Computed values

According to DFT (r2SCAN), a Ni-on-Cr substitution in W2MoCrN4 in No. 164 (on 1 of 4 sublattice sites) has a cell length a of 2.856 Å, a c-axis lattice parameter of 11.12 Å and an average bond length at the dopant site (6 nearest neighbors) of 2.161 Å.

At the DFT (PBE) level, a (100)-oriented surface of cristobalite-like boron arsenate (film thickness 6.9 Å) shows a γ_surf of 1.6 J/m².

According to DFT (r2SCAN), Bi substituting for Zr in Mg2Zr3O8 in P63mc (1 in 6) (remark: doubtful) has a net magnetic moment of the simulation cell (spin only) of 0.123 μB and a highest spin moment of any atom of 0.026 μB.

According to r2SCAN+rVV10, TiMoTe4 in Pmn21 has a density of states within about 0.4 eV of the Fermi energy of 0.625 states/eV per atom.

According to PBE+D3(BJ), a two-dimensional (2D) nanosheet of 2H-cadmium iodide (2-layer) has an E_vac − E_VBM of 6.3 eV.

At the DFT (LDA) level, a (111)-oriented surface of antifluorite potassium selenide (film thickness 17.2 Å) shows an E_vac − E_VBM of 3.6 eV.

At the hybrid DFT (HSE06) level, Zn16Ga2Se3S6Te9 in P1 (close pair) shows a calculated largest eigenvalue gap in the neighborhood of the Fermi level of 1.472 eV and a calculated energy gap between occupied and unoccupied states of 1.472 eV.

According to AM05, the (10-10) surface of CoNi in R-3m (3.5 Å film) has a magnetic moment of 1.3 μB per atom.

At the WC level, a (010)-oriented surface of ordered Sn0.2Ge0.8S0.2Te0.8 in No. 8 (film thickness 4.2 Å) (remark: doubtful: it includes the strain energy of another functional's geometry) shows a γ_surf of 0.3 J/m².

At the DFT (PBEsol) level, a neutral Ta-on-Ti antisite in TiTaNbO6 in No. 12 (calculated in a cell of 36 atoms) shows a density of states within about 0.4 eV of the Fermi energy of 0.270 states/eV per atom.

At the DFT (r2SCAN) level, a Ni-on-Pt substitution in PtHg4 in No. 229 (on 1 of 5 sublattice sites) (remark: doubtful: it includes the strain energy of another functional's geometry) shows a substitution energy of 0.7 eV.

According to DFT (PBE), NiCu4Al5 in No. 8 has a calculated bandgap of 0.0 eV.

According to DFT (LDA), CrB-type calcium monosilicide in No. 63 (remark: doubtful: it includes the strain energy of another functional's geometry) has a ΔEf of -0.6 eV atom⁻¹. Experiment gives it a formation enthalpy of -99.21 kJ/mol, or -0.5141 eV/atom (powder, 298 K, Knudsen effusion mass spectrometry and microbalance).

According to DFT (PBEsol), AlGaNAs in No. 25 (remark: doubtful) has a density of states within about 0.4 eV of the Fermi energy of 0.151 states/eV per atom.

According to MACE-MPA-0 (machine-learned potential), a (010)-oriented surface of CrB-type zirconium monosilicide (film thickness 14.8 Å) has a γ_surf of 1.9 J/m².

At the DFT (PBE) level, MoTi3S8 in Cmmm shows an average volume per atom of 19 A^3/atom.

According to DFT (r2SCAN), Sn8Ge4Pb3Si in No. 156 has a ΔEf of 0.1 eV atom⁻¹.

According to MACE-MPA-0 (machine-learned potential), Ta4Nb4SiCN4 in No. 21 has a Hill-averaged shear modulus GH of 58.84 GPa, a Young's modulus (Voigt–Reuss–Hill average) of 164.1 GPa, an ω_max(Γ) of the simulation cell of 712.0 cm-1 and a mixing energy relative to Ta2Nb2CN2 and Ta2Nb2SiN2 in the I-4m2 structure of -18.63 meV atom⁻¹.

At the HSE06@PBE level, the (110) surface of AlN in F-43m (4.6 Å film) shows an E_vac − E_CBM of 3.3 eV. Measurements on AlN (wurtzite, P63mc) find an electron affinity of 1.9 eV (298 K).

At the DFT (PBE) level, a (11-20)-oriented surface of ordered In0.5Al0.5P0.5Sb0.5 in No. 160 (film thickness 4.3 Å) shows an E_vac − E_VBM of 5.3 eV.

At the DFT (PBEsol) level, a Pb-on-In substitution (site 1 of 3) in ordered Sc0.5In0.5N in No. 156 (on 1 of 9 sublattice sites) shows a calculated largest eigenvalue gap in the neighborhood of the Fermi level of 0.520 eV and a calculated energy gap between occupied and unoccupied states of 0.000 eV.

According to DFT (PBEsol), a Rb-on-K substitution in KO4Br in No. 88 (on 1 of 4 sublattice sites) has a substitution energy of 0.0 eV.

At the DFT (PBE) level, a (11-20)-oriented surface of delafossite PdCoO2 in No. 166 (film thickness 7.0 Å) shows a density of states within about 0.2 eV of the Fermi energy of 0.492 states/eV per atom.

According to PET-MAD-S 1.6 (machine-learned potential), a (11-20)-oriented surface of ordered Cd0.5Hg0.5Te in No. 156 (film thickness 4.6 Å) has a γ_surf of 0.2 J/m².

At the DFT (r2SCAN) level, Ag substituting for Zn in Mg4ZnO5 in R-3m (1 in 4) shows a net magnetic moment of the simulation cell (spin only) of 1 μB and a highest spin moment of any atom of 0.427 μB.

At the DFT (PBEsol) level, a neutral W vacancy (site 3 of 3) in ZrWN2 in P3 (36-atom cell) shows a mean outward relaxation of the nearest neighbours around the defect of 0.064 Å and a maximum change in position of a host atom of 0.143 Å.

According to r2SCAN+D3(BJ)-ATM, a sheet of Bi2Sb2Se3Te3 in Cm (2 layers) (remark: doubtful) has an E_vac − E_CBM of 4.9 eV.

At the DFT (LDA) level, Cd3Hg2S2Te3 in Cm shows a cell length a of 22.70 Å, a b-axis length of 4.357 Å, a c-axis lattice parameter of 6.120 Å, a D_calc of 6.753 g/cc, a mean nearest-neighbour distance of 2.613 Å and a β (conventional cell) of 105.6 degrees.

According to DFT (r2SCAN), a (11-20)-oriented surface of ordered TiPtGe0.5Si0.5 in No. 160 (film thickness 4.2 Å) has a mean nearest-neighbour distance of 2.441 Å, a distance between the top and bottom atomic planes of the slab of 2.322 Å and a shortest nearest-neighbor distance of 2.391 Å.

According to HSE06@PBE, a (11-20)-oriented surface of lanthanum lutetium oxide in No. 156 (film thickness 7.5 Å) has an E_vac − E_VBM of 5.5 eV.

According to DFT (PBE), a (10-10)-oriented surface of nickel monoaluminide in No. 166 (film thickness 3.9 Å) has an E_vac − EF of 4.5 eV. Measurements on NiAl (CsCl structure (B2), Pm-3m) find a work function of 4.81 eV ((110) face, photoemission low-energy cutoff).

According to PW91, a (11-20)-oriented surface of calcium hydride chloride in No. 194 (film thickness 7.7 Å) has a calculated smallest valence-to-conduction band gap at the same k-point of 3.504 eV.